DFT results

Task: estimate the DFT-PBE result for InGaY2N4 [P-42m] (biaxially strained by -1.5% in the (100) plane).
Answer: volume 15.9 Å³ per atom

Q: What does DFT-PBEsol give for SnGeSi [Imm2] (remark: doubtful)?
A: The DOS within ~0.2 eV of EF is 0.072 states/eV per atom.

Task: estimate the DFT-PBEsol result for Sn3HfF10 [Pmmm] (remark: doubtful: it includes the strain energy of another functional's geometry).
Answer: ΔEf -2.69 eV/atom

Task: estimate the DFT-r2SCAN result for Cs2MnTe2 [Ibam] (-3% uniaxial strain parallel to [010]).
Answer: cell length a 8.105 angstrom, lattice parameter b 14.96 angstrom, unit cell dimension c 7.278 angstrom, crystallographic density Dx 4.333 g/cc, mean nearest-neighbour distance 3.196 angstrom and d_min(Mn–first shell) 2.780 angstrom
In experiments on Cs2MnTe2 (Ibam), a = 7.963, b = 15.198, c = 7.139 Å (diffraction, on the paper's own axes).